First-principles data

hybrid DFT (HSE06) predicts that Cl on the N site in rock-salt AlN (12.5% Cl doping) has a calculated widest gap near the Fermi level of 3.357 eV, a calculated gap between filled and empty levels of 0.000 eV and a largest spin moment on one atom of 0.004 μB. Experiment gives undoped AlN (P63mc) a band gap of 6.02 eV (298 K, direct).

DD-RSH-CAM gives ilmenite-type ZnSnO3 in No. 148 a calculated widest gap near the Fermi level of 4.721 eV and a calculated gap between filled and empty levels of 4.721 eV. Experimentally, it has a band gap of 3.7 eV (powder, optical absorption).